Computed values

Formula & Symmetry & Case & Method & Result & experimental value \\
\hline
NbNiP$_{8}$ & P-31c, no. 163 & wavelength: 633, thickness: 10 & PBEsol & minimum principal-axis plasma energy ħω_p,min 2.59 eV; intermediate principal plasma energy normalized to the largest 1; reflectance (633 nm) 55 %; negative of the ratio of the real to the imaginary part of the permittivity at 633 nm 0.00; CIELAB L* 77; colour coordinate a* 2 & - \\
SrMg$_{4}$Sb$_{2}$Te$_{2}$ & P-3m1, no. 164 & - & r2SCAN & CBM effective mass 0.38 mₑ & - \\
Zn3ScAlO6 & R3m & - & r2SCAN & formation energy per atom -2.5 eV atom⁻¹ & - \\
zinc indium telluride (ZnIn$_{2}$Te$_{4}$) & I-4, no. 82 & - & PBEsol & volumetric mass density 5.84 g cm⁻³ & density 5.83 g/cm³ (defect chalcopyrite) \\
NiRhP$_{3}$S & Pc, no. 7 & - & r2SCAN & formation energy per atom -0.6 eV atom⁻¹ & - \\
Na$_{2}$NbWO$_{5}$N & Pc, no. 7 & - & r2SCAN & V/N 12 Å³/atom & - \\
monoclinic lead phosphate & C2/c, no. 15 & - & r2SCAN+rVV10 & V/N 14 Å³/atom & volume 13.91 Å³/atom (298 K, diffraction) \\
AgAuSe & Cmme & - & HSE06 & formation energy per atom -0.2 eV atom⁻¹ & - \\